monoclinic Hg2Cd3S3Se2 (space group C2) by r2SCAN -> atomic volume 27.0 Å^3/atom
perovskite IrSrO3(100) surface, 8.4 Å film by r2SCAN+SOC (remark: doubtful: the cells may differ in a second way, such as a distortion that only some of them made, so their differences needn't come from the stated change) -> work function 4.58 eV; vs measured: IrSrO3 (orthorhombic perovskite, Pnma): work function = 5.3 eV (film, XPS secondary electron cut-off)
6R-tantalum disulfide, Cd on the Ta site (site 2 of 2), 1 in 8 by r2SCAN+rVV10 -> cell length a 3.386 Å, unit-cell edge length c 35.88 Å, ⟨d⟩ from the doped site to its 6 NNs 2.632 Å, relative change in mean atomic volume 2.314 %
tetragonal Zn4SrSi3 (space group P4/mmm) by HSE06 -> DOS near EF (about ±0.4 eV) 0.172 states/eV per atom